Li2O [Fm-3m], no spin by r²SCAN -> average volume per atom 8.0 Å^3/atom; vs expt.: Li2O (Fm-3m): volume 8.23 Å³/atom (diffraction)
rhombohedral Ta9B4C7 [R-3m] by r²SCAN -> calculated bandgap 0.00 eV
K2Mn5As4 [P-4m2] by r²SCAN -> magnetization M 0.45 Bohr magnetons per atom
MnPoO3 [Pnma] by r²SCAN -> magnetization M 0.00 Bohr magnetons per atom
monoclinic FeCa2O4 [P2_1/c] by r²SCAN+U (remark: the magnetic order is undecided) -> largest local moment 3.37 μB, magnetisation μ_0M 0.56 T, energy advantage of parallel spin alignment over the best alternative arrangement 0.0 meV per magnetic atom
tetragonal MnCdCs2Cl6 [P4/mmm] by r²SCAN+U -> calculated minimum direct energy gap 2.73 eV
tetragonal BeO (beryllium oxide) [P4_2/mnm] by HSE -> ΔH_f -2.85 eV/atom; vs expt.: BeO (P63mc): formation enthalpy -609.4 kJ/mol, or -3.158 eV/atom (298 K)
monoclinic BiLuSe3 [P2_1/m] by vdW-DF3-opt2 -> ρ 7.39 g/cc, energy relative to the most stable decomposition products 34 meV/atom
cubic ScBiSrBaO6 [F-43m] by r²SCAN -> ΔH_f -2.65 eV/atom
tetragonal PtLi2H4 [I4/mmm] by r²SCANh -> ΔH_f -0.51 eV/atom
orthorhombic RbH3S2 [Cmc2_1] by HSE -> calculated bandgap 4.79 eV
monoclinic Nb2FeS4 [Cc] by r²SCAN+rVV10 -> calculated minimum direct energy gap 0.41 eV
alpha-cesium chloride by HSE -> calculated minimum direct energy gap 6.53 eV; vs expt.: band gap 8.2 eV
Ac3Pt5Si [P-62m] by r²SCAN -> magnetization M 0.00 Bohr magnetons per atom
hexagonal Al3CdTh2 [P6/mmm] by r²SCAN -> magnetization M 0.00 Bohr magnetons per atom
tetragonal W4LaCaSi4C2 [P4/mmm] by r²SCAN -> ΔH_f -0.34 eV/atom
La2MgZrO6 [P21/c] by r²SCAN -> average volume per atom 13.3 Å^3/atom
triclinic GaTe2S4Cl3 [P-1] by r²SCAN+D4 -> ρ 3.13 g/cc
α-uranium(VI) oxide [P-3m1] by r²SCAN -> ΔH_f -3.17 eV/atom; vs expt.: UO3 (orthorhombic): formation enthalpy -1223.8 kJ/mol (298 K)
tetragonal Pd2MnO4 [I4_1/amd] by r²SCAN+U -> ΔH_f -0.94 eV/atom
tetragonal SnInTlTe4 [I-4] by r²SCAN+rVV10 -> ΔH_f -0.28 eV/atom
C15 Rh2Ca by r²SCAN -> magnetization M 0.00 Bohr magnetons per atom
tetragonal Tb2O2Te (terbium oxytelluride) [I4/mmm] by r²SCAN+rVV10 (remark: 4f levels left out) -> calculated bandgap 1.51 eV
orthorhombic AlFe3O6 [Pna2_1] by r²SCAN -> ρ 4.77 g/cc, energy relative to the most stable decomposition products 37 meV/atom, cohesive energy 5.52 eV/atom
rhombohedral Zn4CsP3 [R-3m] by r²SCAN+rVV10 -> ΔH_f -0.38 eV/atom
monoclinic VAgCl6 [C2/c] by r²SCAN+rVV10 -> magnetization M 0.00 Bohr magnetons per atom
tetragonal Ni2USi2 [P4/nmm] by r²SCAN -> K_0 155 GPa
trigonal Hg3Bi2Te6 [P31m] by r²SCAN+D4 -> average volume per atom 34.4 Å^3/atom
tetragonal CeKSe4 [P4/nbm] by r²SCAN -> ΔH_f -1.37 eV/atom
monoclinic Rb5Sb4 [C2/m] by r²SCAN+rVV10 -> average volume per atom 43.1 Å^3/atom
orthorhombic AlCd3Ba2 [Pmc2_1] by r²SCAN+rVV10 -> average volume per atom 30.2 Å^3/atom
CaCu2H2 [P6/mmm] by r²SCAN -> magnetization M 0.00 Bohr magnetons per atom